We ran LDA on Ti4AlSi3 (Pm) ((010) plane strained biaxially by -1.6%) and found that its DOS near E_F (about ±0.2 eV) is 0.526 states/eV per atom. When MgSn3O4 (Amm2) is calculated with PBEsol, the electron effective mass m* is 0.25 mₑ. We ran MACE-MPA-0 (machine-learned potential) on InBN2 (P3m1) (remark: doubtful: the cell is unstable against strain in DFT) and found that its c11 is 74.64 GPa, its c12 is 313.8 GPa, its c13 is 94.05 GPa, its c33 is 472.8 GPa and its c44 is 71.86 GPa. We ran PBE+D3(BJ) on HfTiI8 (P2) (uniaxially strained by -0.5% along [100]) and found that its average volume per atom is 38 Å³/atom. We ran PBEsol on CoZnOSe (P3m1) and found that its lowest optical phonon frequency at Γ (imaginary shown as negative) is 39.61 cm^-1. When SrNb2O6 (P4/mmm) ((001) plane strained biaxially by +2.25%) is calculated with PET-OMat-S (machine-learned potential), the average volume per atom is 15 Å³/atom. Experimentally, unstrained SrNb2O6 (P21/c) has a volume of 13.18 Å³/atom (diffraction). We ran PBEsol on a sheet of In3GaS4 (+0.5% biaxial strain in its plane) and found that its total energy per atom referenced to zero strain is 0.165 meV per atom and its mean in-plane 2D stress (positive = tensile) is 0.427 N/m. When Ge3Si3N8 (P-6) (under biaxial strain of +1.6% in the (0001) plane, other dimensions fixed) is calculated with HSE06@PBE, the calculated band gap E_g is 4.3 eV. We ran MACE-MPA-0 (machine-learned potential) on Si2GeO6 (C2) ((010) plane strained biaxially by -1.6%) and found that its average volume per atom is 13 Å³/atom. When CaNi3Ge7 (R-3c) is calculated with PBE, the ΔE_f is -0.2 eV atom⁻¹. We ran SevenNet-0 (machine-learned potential) on L12 PtCu3 and found that its lowest optical phonon frequency at Γ (imaginary shown as negative) is 113.1 cm^-1. When HfPtS4 (P2/m) (uniaxially strained by -3% along [001]) is calculated with revTPSS, the calculated min. direct gap is 0.924 eV. We ran LDA on GaAl4N5 (R3m) and found that its hole eff. mass (directional harmonic avg.) is 0.805 mₑ. When NbW2MoSe8 (Pmm2) is calculated with rev-vdW-DF2, the DOS near E_F (about ±0.4 eV) is 0.312 states/eV per atom. We ran r2SCAN on HfTi2NbSi4 (Pmmm) ((001) plane strained biaxially by -2.4%) and found that its average volume per atom is 15 Å³/atom. When HfZrO4 (Pc) is calculated with GW (G₀W₀@PBE), the calculated band gap E_g is 5.6 eV. We ran PET-OMat-S (machine-learned potential) on Zr2Nb3N5 (I4/mmm) (remark: without LO-TO splitting) and found that its top zone-centre optical mode is 547 cm^-1. We ran MACE-MPA-0+D3(BJ) (machine-learned potential) on 4H-SnSe2 ((0001) plane strained biaxially by -3%) and found that its total energy per atom referenced to zero strain is 18.55 meV per atom and its average of the two in-plane principal stresses (tension taken as positive) is -4.050 GPa. We ran EAM (force field) on CoCuAl (F-43m) ((111) plane strained biaxially by +1.5%) and found that its average volume per atom is 15 Å³/atom. We ran PBE on Fe6Co6PtNi (P4mm) and found that its average volume per atom is 12 Å³/atom. When NbMoCN (R3m) is calculated with PET-MAD-S 1.6 (machine-learned potential), the bulk modulus B_0 is 275 GPa. When PtCu3Sn4 (P2/m) ((010) plane strained biaxially by -1%) is calculated with LDA, the average of the two in-plane principal stresses (tension taken as positive) is -1.512 GPa. We ran PBE+D3(BJ) on HfNCl (R-3m) (+0.5% biaxial strain in the (0001) plane) and found that its average volume per atom is 17 Å³/atom. We ran PBEsol on CdVO3 (Cmcm) (started as Cmc21) and found that its net spin moment is 0.2 μB/atom. In experiments on CdVO3 (Pnma), the net moment is 0.2 μB/atom (roughly, at 2 K, by SQUID magnetometry, on a polycrystal). We ran HSE06 on a sheet of Hf2PtSnS8 and found that its E_vac − E_CBM is 5.0 eV. We ran PBE on LiFeP2O7 (P21) (ferromagnetic order) and found that its average volume per atom is 12 Å³/atom. Experiment gives LiFeP2O7 (P21) a volume of 11.51 Å³/atom (diffraction). We ran PBE+D3(BJ) on Sb4SeTe5 (R-3m) ((001) plane strained biaxially by -2.25%) and found that its average volume per atom is 30 Å³/atom. We ran PBE+D3(BJ) on Bi2S3 (Pnma) (uniaxially strained by +2% along [010]) and found that its calculated band gap E_g is 1.2 eV. Experiment gives unstrained Bi2S3 (Pnma) a band gap of 1.3 eV (direct). When BiNb2Ge2Sb (P4mm) is calculated with PET-MAD-S 1.6 (machine-learned potential), the c44 is 91.54 GPa, the Poisson's ratio (Voigt–Reuss–Hill average) is 0.209, the v_L (polycrystal) is 4.816 km s⁻¹, the polycrystalline transverse sound velocity is 2.920 km s⁻¹ and the elastic-constant Debye temperature T_D is 355.3 K. When W6PtAg (Pm-3) is calculated with LAK, the DOS near E_F (about ±0.2 eV) is 0.795 states/eV per atom. When ZrTi3O8 (P3m1) is calculated with MACE-MPA-0 (machine-learned potential), the average volume per atom is 26 Å³/atom. We ran EAM (force field) on CoTi2Al (R3m) (remark: doubtful: it relaxed to a cell whose proportions differ from the given one's by over 8%) and found that its bulk modulus B_0 is 99 GPa.